Simulation summary

We ran AM05 on Y2TiAlN4 [P-42m, No. 111] and found that its near-Fermi-level density of states (DOS, window half-width ≈ 0.4 eV) is 0.312 states/eV per atom.
We ran HSE on a 2D sheet of GeSb2Se2Te2 [R3m, No. 160] (1 layer thick) (remark: doubtful) and found that its CBM depth below vacuum is 5.36 eV.
We ran GGA-PBE on Hf substituting for Zr in ZrS [Pmmn] (under +1% of biaxial strain in the (100) plane, 12.5% Hf) and found that its near-Fermi-level density of states (DOS, window half-width ≈ 0.4 eV) is 0.602 states/eV per atom.
When In substituting for Sn in SnGe [F-43m] (6.25% In) is calculated with GGA-PBE (remark: doubtful), the near-Fermi-level density of states (DOS, window half-width ≈ 0.4 eV) is 0.127 states/eV per atom.
We ran GGA-PBE on ZnScGaO4 [Imma, No. 74] and found that its longitudinal wave speed cL in a polycrystal is 7.019 km/s, its aggregate shear-wave velocity VS is 3.741 km/s and its Debye temperature derived from elastic moduli is 551.5 K.
In experiments on AlN (P63mc), the electron affinity is 1.9 eV. When the (110) surface of AlN [F-43m] (7.8 Å film) is calculated with r2SCAN+D3(BJ), the CBM depth below vacuum is 2.88 eV.
When Hg2MgZn3Se6 [P1, No. 1] is calculated with HSE06@PBE, the calculated band-gap energy is 1.46 eV.
When In3Al3P3SbAs2 [Pm, No. 6] is calculated with r²SCAN, the calculated band-gap energy is 0.40 eV.
Experimentally, bulk CdSe (zincblende, F-43m) has a band gap of 1.7 eV (300 K). We ran LDA on the (110) surface of zinc-blende CdSe [F-43m] (6.5 Å film) and found that its calculated band-gap energy is 1.34 eV.
We ran GGA-PBE on the (11-20) surface of Ga2SbBi [R3m] (4.5 Å film) and found that its surface energy γ is 0.30 J/m2.
When a SrHfZn2(1 1 0) slab [P4/mmm, No. 123] (4.9 Å thick film) is calculated with GGA-PBE, the calculated band-gap energy is 0.00 eV.
When Hg substituting for Al (next to 8 Al and 4 Ta) in TaNbAl6 [P4/mmm] (1 in 24) is calculated with GGA-PBEsol (remark: doubtful: it includes the strain energy of another functional's geometry), the ΔE_sub is 1.28 eV.
When a 2D sheet of HfSn3Te2S6 is calculated with LDA (remark: doubtful), the E_vac − EF is 5.67 eV.
When TiNbAl6 [C2/m, No. 12] is calculated with LDA, the near-Fermi-level density of states (DOS, window half-width ≈ 0.4 eV) is 0.317 states/eV per atom.
When Li6Cl4IBr [Cmmm, No. 65] is calculated with PBEsol+D3(BJ), the aggregate shear-wave velocity VS is 2.751 km/s and the Debye temperature derived from elastic moduli is 347.5 K.
Experiment gives bulk SnO2 (rutile, P42/mnm) a band gap of 3.8 eV (powder, UV-vis-NIR diffuse reflectance). When a tetragonal rutile stannic oxide(0 0 1) slab (8.1 Å thick film) is calculated with HSEsol, the calculated minimum direct band gap is 1.935 eV.